Fe2CoPt (P2/m), on the lattice of Fe2CoNi by DFT-PBEsol -> near-Fermi-level density of states (DOS, window half-width ≈ 0.2 eV) 1.046 states/eV per atom, mean magnitude of the group velocity on the Fermi surface 2.751 10⁵ m/s, spin polarization around the Fermi energy -40.75 %, largest atomic spin magnetic moment 2.494 μ_B
Mo1 Re1 S3 Se1, freestanding sheet by DFT-PBEsol -> near-Fermi-level density of states (DOS, window half-width ≈ 0.2 eV) 0.552 states/eV per atom
cubic V3Si by DFT (LDA) (remark: doubtful) -> near-Fermi-level density of states (DOS, window half-width ≈ 0.2 eV) 1.531 states/eV per atom
As1 W1 (I4_1md), at the lattice parameters of TaAs by PW91 -> near-Fermi-level density of states (DOS, window half-width ≈ 0.2 eV) 0.707 states/eV per atom, mean magnitude of the group velocity on the Fermi surface 3.699 10⁵ m/s
Ta2AlC MAX phase (P63/mmc) by DFT-r2SCAN -> near-Fermi-level density of states (DOS, window half-width ≈ 0.2 eV) 0.314 states/eV per atom
Fe1 Ni2 Pd1 (R3m) by DFT-PBEsol -> near-Fermi-level density of states (DOS, window half-width ≈ 0.2 eV) 1.206 states/eV per atom, mean magnitude of the group velocity on the Fermi surface 2.649 10⁵ m/s, spin polarization around the Fermi energy -67.70 %, largest atomic spin magnetic moment 2.690 μ_B
N4 Nb1 Ta1 Zr2 (P-6m2), biaxial ε∥ = +1.5%, (11-20) plane by DFT-PBEsol -> near-Fermi-level density of states (DOS, window half-width ≈ 0.2 eV) 0.358 states/eV per atom, E(ε) − E(0) 9.307 meV atom⁻¹, average in-plane stress (tensile positive) 8.948 GPa
Cd1 O4 Sn3 (P4mm) by PBE+D3(BJ) -> near-Fermi-level density of states (DOS, window half-width ≈ 0.2 eV) 0.074 states/eV per atom
simple cubic Bi (Pm-3m) by DFT-PBEsol -> near-Fermi-level density of states (DOS, window half-width ≈ 0.2 eV) 0.551 states/eV per atom, mean magnitude of the group velocity on the Fermi surface 17.00 10⁵ m/s, Voigt–Reuss–Hill shear modulus 19.80 GPa, VRH Young's modulus 52.85 GPa, elastic constant C11 138.4 GPa, elastic constant C12 10.61 GPa; vs observed: Bi (R-3m): shear modulus = 12 GPa, Young's modulus = 31.38 GPa
N5 Nb4 (I4/m), biaxial ε∥ = -3%, (100) plane by DFT-PBE -> near-Fermi-level density of states (DOS, window half-width ≈ 0.2 eV) 0.219 states/eV per atom, E(ε) − E(0) 45.77 meV atom⁻¹, average in-plane stress (tensile positive) -22.36 GPa
TaAlN2 (P-3m1) by DFT (LDA) -> near-Fermi-level density of states (DOS, window half-width ≈ 0.2 eV) 0.223 states/eV per atom, mean magnitude of the group velocity on the Fermi surface 5.112 10⁵ m/s
YCo5 (P6/mmm), +0.75% biaxial strain in the (0001) plane by DFT-PBEsol -> near-Fermi-level density of states (DOS, window half-width ≈ 0.2 eV) 1.522 states/eV per atom, spin polarization around the Fermi energy -79.59 %, largest atomic spin magnetic moment 1.577 μ_B, E(ε) − E(0) 1.167 meV atom⁻¹, average in-plane stress (tensile positive) 1.874 GPa; vs observed: unstrained YCo5 (P6/mmm): ordered moment = 1.72 μB (for Co, polarized neutron diffraction)
cubic Nb3Sn by WC -> near-Fermi-level density of states (DOS, window half-width ≈ 0.2 eV) 1.423 states/eV per atom
rock-salt ZrN (Fm-3m) by DFT-PBE -> near-Fermi-level density of states (DOS, window half-width ≈ 0.2 eV) 0.342 states/eV per atom, mean magnitude of the group velocity on the Fermi surface 9.986 10⁵ m/s, directionally averaged bare plasma frequency 8.714 eV, orientation-averaged ρλ product 6.690 10⁻¹⁶ Ω m²; vs observed: ZrN (Fm-3m): plasma energy = 7.66 eV (film, 295 K, Drude-Lorentz fit to published optical spectra)
rock-salt MnS by DFT-r2SCAN (remark: not the ground state) -> near-Fermi-level density of states (DOS, window half-width ≈ 0.2 eV) 0.109 states/eV per atom, spin polarization around the Fermi energy 26.62 %, largest atomic spin magnetic moment 4.498 μ_B; vs observed: ordered moment = 5 μB (α, for Mn, 4.2 K)
Cr1 Nb1 Se4 (Cmmm), at the lattice parameters of CrNbS4 by DFT-PBEsol -> near-Fermi-level density of states (DOS, window half-width ≈ 0.2 eV) 0.595 states/eV per atom, spin polarization around the Fermi energy 12.85 %, largest atomic spin magnetic moment 1.573 μ_B
B2 Co1 Pt1 (I-4m2), biaxial ε∥ = +0.5%, (001) plane by DFT-r2SCAN -> near-Fermi-level density of states (DOS, window half-width ≈ 0.2 eV) 0.259 states/eV per atom
In1 K2 Tl1 (F-43m), -2.4% [110] uniaxial strain, lateral dimensions fixed by DFT-PBE -> near-Fermi-level density of states (DOS, window half-width ≈ 0.2 eV) 0.241 states/eV per atom, mean magnitude of the group velocity on the Fermi surface 5.525 10⁵ m/s, E(ε) − E(0) 1.534 meV atom⁻¹, uniaxial stress σ (positive in tension) -0.588 GPa
Se2 Ta1, freestanding sheet by DFT-PBE -> near-Fermi-level density of states (DOS, window half-width ≈ 0.2 eV) 0.809 states/eV per atom
Pt3 S1 Se5 (P3m1) by r2SCAN+rVV10 -> near-Fermi-level density of states (DOS, window half-width ≈ 0.2 eV) 0.170 states/eV per atom
Ir1 Pt1 W2 (Pmm2) by revTPSS -> near-Fermi-level density of states (DOS, window half-width ≈ 0.2 eV) 0.464 states/eV per atom, mean magnitude of the group velocity on the Fermi surface 5.502 10⁵ m/s
body-centered cubic Ta, uniaxial strain ∥ [110]: +0.8% by DFT-PBEsol -> near-Fermi-level density of states (DOS, window half-width ≈ 0.2 eV) 1.344 states/eV per atom, mean magnitude of the group velocity on the Fermi surface 5.918 10⁵ m/s
Cd1 Hg3 (P6_3/mmc) by TPSS (remark: doubtful) -> near-Fermi-level density of states (DOS, window half-width ≈ 0.2 eV) 0.286 states/eV per atom
CrFeCuIn (P4mm), at 4 GPa by DFT-PBE (remark: not the ground state) -> near-Fermi-level density of states (DOS, window half-width ≈ 0.2 eV) 0.859 states/eV per atom, mean magnitude of the group velocity on the Fermi surface 2.064 10⁵ m/s, spin polarization around the Fermi energy -33.79 %, largest atomic spin magnetic moment 2.887 μ_B
Bi2 Mn1 Y1 (I4/mmm), biaxial ε∥ = +4.5%, (100) plane by DFT-PBE -> near-Fermi-level density of states (DOS, window half-width ≈ 0.2 eV) 0.537 states/eV per atom, spin polarization around the Fermi energy -50.70 %, largest atomic spin magnetic moment 3.929 μ_B, E(ε) − E(0) 25.07 meV atom⁻¹, average in-plane stress (tensile positive) 3.332 GPa
α-W by rev-vdW-DF2 -> near-Fermi-level density of states (DOS, window half-width ≈ 0.2 eV) 0.463 states/eV per atom, mean magnitude of the group velocity on the Fermi surface 8.254 10⁵ m/s, Voigt–Reuss–Hill shear modulus 151.1 GPa, VRH Young's modulus 391.9 GPa, elastic constant C11 543.6 GPa, elastic constant C12 211.1 GPa; vs observed: shear modulus = 157 GPa (polycrystal, 298 K), Young's modulus = 411 GPa (fiber), C11 = 523.3 GPa (single crystal, 300 K, adiabatic), C12 = 204.37 GPa (cubic, single crystal, 297 K)
MoW3 (Fm-3m), +2% biaxial strain in the (001) plane, other dimensions held by optB88-vdW (remark: doubtful: the k-mesh, or the interpolation on it, may be too coarse) -> near-Fermi-level density of states (DOS, window half-width ≈ 0.2 eV) 0.531 states/eV per atom, mean magnitude of the group velocity on the Fermi surface 4.969 10⁵ m/s
Mg2 Zn1 (P-62m) by DFT-PBE -> near-Fermi-level density of states (DOS, window half-width ≈ 0.2 eV) 0.364 states/eV per atom, structural energy difference relative to the P-6m2 form -9.15 meV atom⁻¹
TiNbN2 (P4/mmm) by DFT-r2SCAN -> near-Fermi-level density of states (DOS, window half-width ≈ 0.2 eV) 0.466 states/eV per atom, mean magnitude of the group velocity on the Fermi surface 7.660 10⁵ m/s, structural energy difference relative to the P2/m form 17.31 meV atom⁻¹
Ag5 As1 Br2 (R-3m), P = 0.5 GPa by DFT-r2SCAN -> near-Fermi-level density of states (DOS, window half-width ≈ 0.2 eV) 0.169 states/eV per atom
Nb1 O4 Ru1 (Cmmm) by LAK -> near-Fermi-level density of states (DOS, window half-width ≈ 0.2 eV) 0.523 states/eV per atom
B6 Mg2 Mo1 (P6/mmm) by DFT-PBE (remark: doubtful) -> near-Fermi-level density of states (DOS, window half-width ≈ 0.2 eV) 0.257 states/eV per atom